Calculated properties

Crystal & Symmetry & Case & Method & Remark & Result & lab value \\
\hline
NaAlTe2 & P-4m2 & - & DFT-r2SCAN & - & atomic volume 34 Å³ per atom & - \\
BaIr$_{2}$Ni & R-3m, #166 & - & DFT-HSE06 & without LO-TO splitting & highest phonon wavenumber at q = 0 (without LO–TO splitting) 237 cm-1 & - \\
AlS & R-3m, #166 & - & DFT (LDA) & - & theoretical VBM–CBM gap 1.3 eV & - \\
Bi2 S1 Se1 Te1 & P2$_1$/m & - & PET-OMat-S+D3(BJ) (machine-learned potential) & - & bulk elastic modulus 31 GPa & - \\
CsBe$_{4}$P$_{3}$ & P4/mmm, #123 & - & TASK & - & hole effective mass m$_{h}$* harmonically averaged over directions 0.349 m_e & - \\
W2VSi6 & Fmmm & - & optB88-vdW & - & N(E) within ~0.2 eV of E$_{F}$ 0.318 states/eV per atom & - \\
YHfCu$_{2}$ & P4/mmm, #123 & constrained to the YHfZn$_{2}$ lattice & DFT-r2SCAN & - & ρλ perpendicular to the c-axis 10.49 10⁻¹⁶ Ω m²; ρ$_{0}$ × λ (∥ c) 26.73 10⁻¹⁶ Ω m² & - \\
hexagonal Fe$_{3}$Sn & - & - & MACE-MPA-0 (machine-learned potential) & - & atomic volume 14 Å³ per atom & volume = 13.98 Å³/atom (diffraction) \\
NiSn$_{4}$ & I4/mmm, #139 & (001) biaxial strain, ε$_{∥}$ = +2.4%, ε$_{⊥}$ = 0 & DFT-r2SCAN & - & theoretical VBM–CBM gap 0.0 eV & - \\
Na$_{2}$LaBiS$_{4}$ & P2/m, #10 & - & DFT-PBEsol & - & atomic volume 24 Å³ per atom & - \\
In$_{2}$GaAlAs$_{3}$P & Cm, #8 & -1% biaxial strain parallel to (001) & DD-RSH-CAM & - & theoretical minimum direct band gap 1.352 eV & - \\
RbTlSn2Cl6 & R3 & on the lattice of RbTlPb2Cl6 & DFT-HSE06 & without LO-TO splitting & highest phonon wavenumber at q = 0 (without LO–TO splitting) 262 cm-1 & - \\
Hf$_{3}$Ag & P4/mmm, #123 & - & optPBE-vdW & - & N(E) within ~0.2 eV of E$_{F}$ 0.847 states/eV per atom & - \\
BeCd$_{2}$O$_{3}$ & Imm2, #44 & - & PET-OMat-S (machine-learned potential) & - & G$_{H}$ 35.39 GPa; Hill Young's modulus E$_{H}$ 95.99 GPa; ν$_{H}$ 0.356; v$_{L}$ (polycrystal) 5.115 km s⁻¹; shear sound speed (polycrystalline) 2.417 km s⁻¹; Debye temperature Θ$_{D}$ from the average sound velocity 345.5 K & - \\
HfW$_{3}$ & P4/mmm, #123 & - & OFR2 & - & atomic volume 17 Å³ per atom & - \\
kesterite BeCu$_{2}$SnS$_{4}$ & - & - & DFT-PBEsol & - & highest Gamma-point phonon wavenumber of the calculated cell 519.9 cm-1 & - \\